r²SCAN+rVV10 gives rhombohedral LaFeO3 ((0001) biaxial strain, ε_∥ = +2.4%, ε_⊥ = 0) a maximum atom-resolved spin moment of 4.084 μB, an energy relative to the unstrained structure of 16.83 meV per atom and an average of the two in-plane principal stresses (tension taken as positive) of 9.355 GPa. When unstrained LaFeO3 (Pnma) is measured, the ordered moment is 4.65 μB (for Fe, 43 K, neutron powder diffraction).

DFT (r2SCAN) gives Si5CGe4 (I-4m2) (+3.6% shear strain between [110] and [001]) a ⟨d_NN⟩ of 2.263 Å, a shortest Si–neighbor distance in the first coordination shell of 2.081 Å and a maximum first-shell bond length around silicon of 2.370 Å.

DFT (PBEsol) predicts that HfTiSi2O8 (I-4m2) has an atomic volume of 10.2 Å^3/atom.

r²SCAN+rVV10 predicts that ZnSnO3 (R32) has an atomic volume of 11.3 Å^3/atom.

PET-MAD-S 1.6 (machine-learned potential) predicts that VAu (Pmma) has a bulk modulus B of 190 GPa.

PET-OMAD-S+D3(BJ) (machine-learned potential) gives BeZn2CdTe4 (P-42m) a Hill-averaged shear modulus G_H of 23.31 GPa, a Young's modulus (Voigt–Reuss–Hill average) of 61.41 GPa, a C11 of 76.98 GPa, a C12 of 46.49 GPa, a C13 of 45.56 GPa and a C33 of 74.46 GPa.

MACE-MPA-0 (machine-learned potential) gives HfZrSbN (P-6m2) a bulk modulus B of 173 GPa.

hybrid DFT (HSE06) gives Mg2Sn2P3As (C2) (+1.5% biaxial strain in the (001) plane) a length of lattice vector a of 13.20 Å, a lattice constant b of 6.015 Å, a unit-cell parameter c of 5.891 Å, a mass per unit volume of 3.623 g/cm³, a ⟨d_NN⟩ of 2.547 Å and a shortest As–neighbor distance in the first coordination shell of 2.602 Å.

PET-OMat-S (machine-learned potential) predicts that rutile GeO2 (P42/mnm) (-1% axial strain in the [001] direction) has an energy relative to the unstrained structure of 1.179 meV per atom and a uniaxial tensile stress (negative in compression) of -3.943 GPa.

PET-OMat-S+D3(BJ) (machine-learned potential) gives MgMoN2 (P63/mmc) (+0.8% uniaxial strain along [11-20]) an isotropic average of the lattice thermal conductivity tensor at 300 K of 60.64 W/(m K), a κ_L perpendicular to c at 300 K of 75.83 W/(m K), a lattice contribution to the c-axis thermal conductivity at 300 K of 30.26 W/(m K) and a κ_l,avg (300 K, no isotope scattering) of 75.61 W/(m K).

r²SCAN+D3(BJ) predicts that LaThSe4Cl4 (C2) (remark: doubtful: the cell and its end members may not have kept one structure) has an alloy formation enthalpy from the C2/m parent compounds ThSe2Cl2 and LaSe2Cl2 of -17.45 meV per atom.

DFT (PBEsol) gives TaMnIrRh (Pmmm) an atomic volume of 14.0 Å^3/atom.